We ran r²SCAN on m-hafnium(IV) oxide (under biaxial strain of -2% in the (010) plane) and found that its lowest optical phonon frequency at Γ (imaginary shown as negative) is 137.2 cm-1, its mean κ_lat (T = 300 K) is 15.85 W/(m·K) and its orientation-averaged phonon thermal conductivity at 300 K for isotopically pure material is 15.92 W/(m·K). As measured, unstrained HfO2 (monoclinic, P21/c) has a thermal conductivity of 1.14 W/(m K). When 2H-gallium(III) antimonide is calculated with HSE06, the computed min. direct gap is 0.750 eV. Experimentally, GaSb (P63mc) has a band gap of 0.84 eV (nanostructure, monochromated valence EELS onset). When trigonal SrCa2Mg6Sb6 (P-31m, #162) is calculated with r²SCAN, the ρ_calc is 3.961 g/cm3, the mean NN distance is 2.931 angstrom, the unit cell dimension a is 8.112 angstrom, the unit-cell parameter c is 7.680 angstrom, the mean separation ⟨d⟩ between calcium and its 6 closest neighbors is 3.307 angstrom and the mean separation ⟨d⟩ between strontium and its 6 closest neighbors is 3.343 angstrom. We ran BEEF-vdW on orthorhombic W3TiC4 (Pmm2, #25) and found that its formation energy from the elements is -0.2 eV/atom. When BaHfBi2 (R-3m) is calculated with HSE06, the D(E) averaged from about 0.2 eV below to about 0.2 eV above E_F is 0.156 states/eV per atom and the average v_F is 6.099 10⁵ m/s. When tetragonal Hf3VCN2 (I4mm, #107) is calculated with HSE06, the computed band gap E_g is 0.0 eV. We ran r²SCAN on Heusler TaRu2Al (Fm-3m, #225) (remark: without LO-TO splitting) and found that its maximum zone-center phonon frequency (no LO-TO splitting) is 307 cm-1. We ran r²SCAN on orthorhombic TiNbPtAl3 (Amm2, #38) and found that its ρ_calc is 7.394 g/cm3, its mean NN distance is 2.694 angstrom, its unit cell dimension a is 4.039 angstrom, its b is 3.821 angstrom, its unit-cell parameter c is 12.13 angstrom and its mean distance between the niobium site and the 12 closest atoms is 2.849 angstrom. When trigonal V2Fe (P-3m1, #164) is calculated with HISS, the lowest optical phonon frequency at Γ (imaginary shown as negative) is 271.4 cm-1. When tetragonal Ta3Si4 (I4/mmm, #139) is calculated with rVV10, the formation energy from the elements is -0.2 eV/atom. We ran r²SCAN on hexagonal La2Ni3Ge (P-6m2, #187) and found that its D(E) averaged from about 0.2 eV below to about 0.2 eV above E_F is 0.648 states/eV per atom, its direction-averaged Drude plasma frequency is 2.957 eV, its intraband plasma energy for polarisation parallel to the basal plane is 3.260 eV, its free-carrier plasma energy in the c direction is 2.229 eV, its direction-averaged ρλ is 19.66 10⁻¹⁶ Ω m² and its ab-plane ρ × λ is 16.09 10⁻¹⁶ Ω m². We ran r²SCAN on tetragonal ScPbO2Cl (I4mm, #107) and found that its formation energy from the elements is -2.4 eV/atom.